Simulation summary

[rigid-ion Morse (force field)] orthorhombic BaSrZr2O6 in Amm2, +0.5% biaxial strain in the (001) plane (remark: doubtful): mean atomic volume = 14.7 Å³ per atom
[GGA-PBEsol] Na3As-type lithium phosphide, +0.5% biaxial strain in the (11-20) plane (remark: without LO-TO splitting): ω_max(Γ) = 482 cm^-1
[GGA-PBE] GeS, sheet, +0.5% biaxial strain in its plane: valence band maximum below the vacuum level = 5.12 eV
[rigid-ion Morse (force field)] rhombohedral MgNi3O4 in R-3m, at 6 GPa: mean atomic volume = 9.0 Å³ per atom
[r²SCAN] Ga2TeSe in R3m: calculated minimum direct band gap = 0.657 eV; vs observed: GaTe0.5Se0.5 (alloy, monoclinic, C2/m): band gap = 1.8 eV (nanostructure, photoluminescence)
[MACE-MPA-0 (machine-learned potential)] Rb2MnF6 in Fm-3m: mean atomic volume = 18.5 Å³ per atom; vs observed: volume = 16.64 Å³/atom (diffraction)
[HSE06] Sb2Sr2CaFe2O8 in I4/mmm: total magnetic moment per atom = 0.55 μ_B/atom
[LDA] tetragonal LaLuAl2O6 in P4/mmm, at 10 GPa: calculated band gap E_g = 3.18 eV
[GGA-PBEsol] orthorhombic Pt3PdSi2 in Amm2, -1% biaxial strain in the (010) plane: maximum first-shell bond length around palladium = 2.856 Å, out-of-plane strain normal to (010) = 1.433 %
[HSE06@PBE] orthorhombic SiGe in Imm2, -2.25% biaxial strain in the (100) plane, other dimensions held: calculated minimum direct band gap = 1.527 eV
[HSE06@PBE] tetragonal HfZr3O8 in P-42m: calculated band gap E_g = 6.17 eV
[GGA-PBE] cubic La4Al3FeO12 in Im-3m, +1.2% biaxial strain in the (001) plane (remark: doubtful): total magnetic moment per atom = 0.05 μ_B/atom
[LDA] AgInCl4 in C2/m, -0.75% biaxial strain in the (100) plane: total energy per atom referenced to zero strain = 0.558 meV per atom, ⟨σ_∥⟩ (tension positive) = -0.507 GPa
[GGA-PBEsol] TaW3C2N2 in Pmm2, +2% biaxial strain in the (001) plane, other dimensions held: electronic DOS in a window of about ±0.2 eV centered on the Fermi energy = 0.226 states/eV per atom, total energy per atom referenced to zero strain = 24.79 meV per atom, ⟨σ_∥⟩ (tension positive) = 18.56 GPa
[r2SCAN+D3(BJ)] wurtzite gallium phosphide: calculated band gap E_g = 1.78 eV; vs observed: GaP (P63mc): band gap = 2.19 eV (nanostructure, film, 10 K, photoluminescence excitation)
[GGA-PBEsol] rhombohedral Zn2GaIn3O8 in R-3m, +2.4% biaxial strain in the (0001) plane: calculated minimum direct band gap = 1.258 eV
[AM05] monoclinic CdMnSe2 in Pm, +3% biaxial strain in the (100) plane: highest spin moment of any atom = 4.171 Bohr magnetons
[WC] MoReS4, two-dimensional crystal: electronic DOS in a window of about ±0.2 eV centered on the Fermi energy = 0.553 states/eV per atom
[PET-OMat-S (machine-learned potential)] orthorhombic Y2ScNb in Pmm2: bulk modulus K = 58 GPa
[r2SCAN+D3(BJ)] orthorhombic ScB6N7 in Fmm2, on the lattice of AlB6N7: mean distance to the closest neighbouring atom = 1.446 Å, average nearest-neighbor distance at the 3-coordinate Sc site = 1.907 Å
[PET-OMat-S (machine-learned potential)] indium antimonide: mean atomic volume = 36.5 Å³ per atom; vs observed: volume = 33.85 Å³/atom (diffraction)
[Tersoff (force field)] rhombohedral Si6C in R3m, -2.25% uniaxial strain along [11-20]: mean atomic volume = 16.7 Å³ per atom
[optB88-vdW] rhombohedral PtNi6 in R-3m, no spin: calculated band gap E_g = 0.00 eV
[LDA] trigonal Mg2CdZnO4 in P3m1: bulk modulus K = 126 GPa
[PBE+D3(BJ)] trigonal Mo2Sn2S7Se in P3m1: mean atomic volume = 19.8 Å³ per atom
[HSE06@PBE] trigonal Al6P5As in P3m1, +1% biaxial strain in the (0001) plane: calculated minimum direct band gap = 3.035 eV
[GGA-PBE] cubic TiGe in F-43m, on the lattice of SnGe: Poisson's ratio (Voigt–Reuss–Hill average) = 0.393, aggregate compressional wave velocity V_P = 3.256 km/s, transverse acoustic velocity v_T in polycrystalline form = 1.369 km/s, elastic Debye temperature θ_D = 148.6 K
[GGA-PBE] cubic Ba2Ta2O7 in Fd-3m, on the lattice of Sr2Ta2O7: mean distance to the closest neighbouring atom = 2.090 Å, average nearest-neighbor distance at the 2-coordinate Ba site = 2.325 Å
[PBE+U] rhombohedral Y4TiMn3O14 in R-3m: enthalpy of formation = -3.12 eV/atom
[GGA-PBE] trigonal HfNb3Mo2C3 in P3m1: enthalpy of formation = -0.45 eV/atom
[HSEsol] rhombohedral bismuth ferrite in R3c: calculated minimum direct band gap = 3.116 eV, highest spin moment of any atom = 4.100 Bohr magnetons; vs observed: ordered moment = 3.75 μB (R3c, for Fe)
[GGA-PBEsol] monoclinic Hf2CN in C2/m, -1% uniaxial strain along [100]: mean atomic volume = 11.8 Å³ per atom